Simulation summary

DFT (PBE) predicts that O₈SiTiZr₂ (space group Cmmm, orthorhombic) ([100] axis strained uniaxially by -1%) has an a-axis length of 6.491 angstrom, a b-axis length of 6.646 angstrom, a c-axis lattice parameter of 6.171 angstrom, a ρ_calc of 4.820 g/cm3, an average nearest-neighbor distance ⟨dNN⟩ of 1.896 angstrom and a shortest Si–X distance (X in the first shell) of 1.807 angstrom.
DFT (PBE) predicts that ordered Hf₀.₁₂₅Ti₀.₈₇₅Si (space group Pm, monoclinic) (under biaxial strain of -4.5% in the (001) plane, other dimensions fixed) has a calculated band gap of 0.0 eV.
Stillinger-Weber (force field) gives ordered Hg₀.₅Zn₀.₅Se (space group P3m1, trigonal) (P3m1 configuration, 38% heteroatomic pairs) a Voigt–Reuss–Hill shear modulus of 22.73 GPa, a Young's modulus (Voigt–Reuss–Hill average) of 60.44 GPa, a single-crystal elastic constant C11 of 100.2 GPa, a single-crystal elastic constant C12 of 47.19 GPa, a single-crystal elastic constant C13 of 38.67 GPa and a single-crystal elastic constant C33 of 85.69 GPa.
DFT (PBE) gives InO₆Sc₃ (space group Cm, monoclinic) (+2.4% biaxial strain parallel to (010)) a maximum first-shell bond length around oxygen of 2.447 angstrom and a (010) out-of-plane strain of -1.320 %.
r2SCAN meta-GGA predicts that Cd₃Y (space group Fm-3m, cubic) has a calculated band gap of 0.0 eV.
DFT (PBE) predicts that Na2CoMnO4 (space group P-3m1) has a ρ_calc of 4.498 g/cm3, an average nearest-neighbor distance ⟨dNN⟩ of 2.096 angstrom, an a-axis length of 2.992 angstrom, a c-axis lattice parameter of 10.66 angstrom and a mean bond length between the Mn site and its 6 nearest neighbours of 2.037 angstrom.
rigid-ion Morse (force field) predicts that hexagonal Gd2O3 (space group P-3m1) (-3% uniaxial strain along [11-20]) has an elastic strain energy of -6.310 meV per atom and a tension-positive uniaxial stress of 3.789 GPa.
WC predicts that D022 Al₃Ti has an average DOS within approximately ±0.2 eV of the Fermi level of 0.447 states/eV per atom and an average band velocity magnitude at EF of 4.540 10⁵ m/s.
DFT-LDA gives ordered Ga₀.₆₂₅Al₀.₃₇₅N (space group Cm, monoclinic) (under biaxial strain of +2.4% in the (001) plane, other dimensions fixed) an electron band mass of 0.20 mₑ.
DFT (PBEsol) predicts that Al₃AsP₂ (space group P3m1, trigonal) (+1.5% biaxial strain parallel to (10-10)) has an atomic volume of 22 Å³ per atom.
PET-OMat-S (machine-learned potential) gives Cu4InBi (space group P-6m2) (at 8 GPa) an atomic volume of 16 Å³ per atom.
r2SCAN meta-GGA predicts that As₄Ge₃ (space group I-43d, cubic) (under biaxial strain of +1.6% in the (001) plane, other dimensions fixed) has an elastic strain energy of 3.939 meV per atom and a mean in-plane stress σ∥ (positive = tensile) of 1.687 GPa.
DFT-LDA predicts that AlBN₂ (space group Amm2, orthorhombic) (remark: doubtful: it includes the strain energy of another functional's geometry) has a ΔEf of -1.0 eV/atom.
DFT (PBE) predicts that Cd₃Hg₂Te₇Zn₂ (space group R3m, rhombohedral) (+2.25% biaxial strain parallel to (0001)) has a (0001) out-of-plane strain of -1.566 %.
r2SCAN meta-GGA gives K2ClI (space group P4/mmm) (on the lattice of Tl2ClI) an average nearest-neighbor distance ⟨dNN⟩ of 3.398 angstrom and a mean bond length between the K site and its 6 nearest neighbours of 3.401 angstrom.
LAK gives B20 GeRu a calculated band gap of 0.3 eV. In experiments on it, the band gap is 0.15 eV (B20 cubic, ceramic, electrical resistivity).